Computed values

3C-SiC, (111) biaxial strain, ε = -2%
functional: DFT-PBEsol
frequency of the lowest Γ-point optical mode (negative values denote imaginary frequencies): 802.8 1/cm
relative permittivity εr (electronic contribution, averaged over directions): 6.991
long-wavelength index of refraction (isotropic average): 2.644
birefringence Δn (ne − no): 0.034
lab value: unstrained SiC (3C, F-43m): electronic permittivity 6.52 (300 K); unstrained SiC (cubic, F-43m): refractive index 2.65 (at 589 nm); unstrained SiC (moissanite, P63mc): size of the birefringence 0.043 (synthetic)

ZnGeN₂ [R3m]
functional: PET-OMat-S (machine-learned potential)
volume: 12.0 A^3/atom
lab value: ZnGeN2 (Pna21): volume 11.40 Å³/atom (diffraction)

ScZnAlO₄ [R3m], (0001) biaxial strain, ε = +1.5%
functional: DFT (LDA)
strain component in the direction normal to (0001): -1.311 %

SnGeO4 [P-3m1], +1% biaxial strain in the (0001) plane
functional: rVV10
cell length a: 3.145 Å
density ρ: 5.553 g/cm³
average nearest-neighbor distance: 2.069 Å
smallest first-neighbour distance of tin: 2.106 Å
longest Sn–neighbour distance in the first coordination sphere: 2.106 Å
strain component in the direction normal to (0001): -0.832 %

TaWCo4 [F-43m]
functional: DFT-r2SCAN
net spin moment: 1.19 μB per atom

ZrV₂SSe₅ [P3m1]
functional: HSEsol
theoretical band gap Eg: 0.00 eV

ScAlN2 [C2/m]
functional: PBEsol0
theoretical band gap Eg: 3.40 eV

Hf2ZrNbO8 [Cmmm]
functional: DFT-PBEsol
remark: doubtful
density of electronic states g(E) within roughly 0.4 eV on either side of the Fermi level: 0.340 states/eV per atom